Crystal; Space group; System; Theory; Remark; Result; experiment
Ru5Pt3Ni2; P2/m; -; MACE-MPA-0 (machine-learned potential); -; "shear modulus (Hill average) 126.1 GPa; Young's modulus (Hill average) 328.9 GPa; Poisson's ratio (Hill average) 0.304; longitudinal speed of sound in a polycrystal 5.570 km/s; transverse speed of sound in a polycrystal 2.957 km/s; elastic Debye temperature 409.1 K"; -
SrBaHf2O6; P4/mmm; -1.5% uniaxial deformation along [110], cell otherwise fixed; PET-OMAD-S (machine-learned potential); -; "energy relative to the unstrained cell 2.943 meV/atom; uniaxial stress, positive in tension -4.559 GPa"; -
ordered Ge0.75Sn0.25; P-3m1; +1.6% equibiaxial strain in (0001), other strain components zero; GGA-PBEsol; -; calculated band gap 0.00 eV; -
NbW3S7Se; Cm; +1% uniaxial strain along [100]; GFN1-xTB (tight binding); -; volume 17.1 Å³/atom; -
SnGeSi2O8; Imm2; -1% biaxial strain in the (001) plane; GGA-PBEsol; -; mean electron mass 0.31 m_e; -
GaSc2In2N5; R3m; -; PET-OMAD-S+D3(BJ) (machine-learned potential); -; volume 11.1 Å³/atom; -
GaAlO3; R3c; +1.5% biaxial strain in the (10-10) plane; PBE0@PBE; -; calculated band gap 6.19 eV; GaAlO3 (alloy, R-3c): band gap 6.45 eV (film, XPS energy-loss onset)
MoTiS4; P-3m1; +3% equibiaxial strain in (0001), other strain components zero; PBE+D3(BJ); -; "energy relative to the unstrained cell 21.97 meV/atom; mean in-plane stress, positive in tension 6.598 GPa"; -
NbMo2; P-3m1; -; r2SCAN meta-GGA; -; volume 16.5 Å³/atom; -
Cd2ZnS3; I-4m2; -; PET-MAD-S 1.6 (machine-learned potential); -; "shear modulus (Hill average) 20.42 GPa; Young's modulus (Hill average) 55.41 GPa; elastic constant C11 96.73 GPa; elastic constant C12 36.58 GPa; elastic constant C13 57.00 GPa; elastic constant C33 85.15 GPa"; -
chalcopyrite AgGaS2; I-42d; -; r2SCAN meta-GGA; -; calculated band gap 1.54 eV; band gap 2.67 eV
BaAl2ZrO6; R32; -; GGA-PBE; -; mean electron mass 1.18 m_e; -
AgLiTa2O6; Cmmm; -; HSE06@PBE; -; calculated smallest direct gap 3.521 eV; -
Li2Mg4CoAu; R-3m; -; MACE-MPA-0 (machine-learned potential); -; lowest optical phonon at the zone centre (negative if imaginary) 72.66 cm⁻¹; -
wurtzite indium monophosphide; P63mc; -; HSE06@PBE; -; calculated smallest direct gap 1.395 eV; InP (P63mc): band gap 1.42 eV (nanostructure, 300 K, photoluminescence)
Au4NCl; I-4m2; at 16 GPa; r2SCAN meta-GGA; -; "lattice constant a 6.853 Å; lattice constant c 4.215 Å; density 14.05 g/cm³; mean distance to the nearest neighbour 2.150 Å; shortest distance from Cl to its first shell of neighbours 2.606 Å; longest distance from Cl to its first shell of neighbours 2.606 Å"; -
NbW2SnSi5; Cm; -; PET-OMat-S (machine-learned potential); -; energy of formation -0.20 eV/atom; -
AgIn; C2/m; (001) in-plane biaxial strain of -1.5%; DFT-LDA; -; volume 19.4 Å³/atom; -
AsTaO4; Cmmm; -; HSE06 hybrid DFT; -; calculated band gap 1.92 eV; -
Tl2Na2PBr; P4mm; -; GGA-PBE; doubtful: the gap is so narrow that the bands may be inverted; mean electron mass 0.32 m_e; -
zirconium(IV) oxide; Pca21; -; DFT-LDA; doubtful: it includes the strain energy of another functional's geometry; energy relative to the fluorite structure -18.40 meV/atom; -
rhombohedral BiFeO3; R3c; +0.5% uniaxial strain along [11-20]; MACE-MPA-0 (machine-learned potential); not the ground state; volume 13.2 Å³/atom; unstrained BiFeO3 (R3c): volume 12.48 Å³/atom (diffraction)
Hf2Mo3N5; R-3m; -; RPBE; -; density of states within about 0.2 eV of the Fermi level 0.551 states/eV per atom; -
dirubidium trisulfide; Cmc21; with the lattice vectors of Cs2S3; GGA-PBE; -; lowest optical phonon at the zone centre (negative if imaginary) 26.48 cm⁻¹; -